Within HSE06+D3, ReBr2Cl2 [P2/m] is found to have a calculated smallest direct band-gap energy Eg,dir of 1.48 eV and a density of 5.73 g/cm³.
Within r²SCAN+rVV10, Sn₂Ge₂Sb₅ [P3̄m1, #164] is found to have a volume per atom of 30 Å³ per atom.
Within r2SCAN, Ba₂Fe₂O₅ (dibarium ferrite) [Ama2, #40] is found to have a max. atomic moment of 3.54 μB, a spontaneous magnetization of 0.00 T and an energetic preference for ferromagnetism over the lowest-lying alternative ordering of -297.2 meV per magnetic atom. Experiment gives BaFeO2.5 (monoclinic vacancy-ordered perovskite, P21/c) an ordered moment of 3.8 μB (for Fe, 300 K, neutron powder diffraction).
Within r2SCAN, Mg₆Ti₈N₇ [P3̄m1, #164] is found to have a K0 of 113 GPa.
Rb₂ScSbSe₄ [R3̄m, #166] was studied in HSE06, where its calculated band gap equals 1.5 eV.
La₄CuP₄O [R3̄m, #166] was studied in r²SCAN+rVV10, where its volume per atom equals 22 Å³ per atom.
MgMnNi₂ [Fm3̄m, #225] was studied in r2SCAN, where its max. atomic moment equals 3.70 μB, its spontaneous magnetization equals 1.13 T, its Fermi-level spin polarization magnitude equals 67 % and its energetic preference for ferromagnetism over the lowest-lying alternative ordering equals 94 meV per magnetic atom.
Within r²SCAN+rVV10, LaHf₃As₄ [Pmmn, #59] is found to have a net magnetization of 0.0 μ_B/atom.